C3H9SBr (P21/m): theory against experiment

Volume
- calculated, r²SCAN+rVV10: 10.32 Å³/atom
- experiment: 11.15 Å³/atom (293 K, diffraction)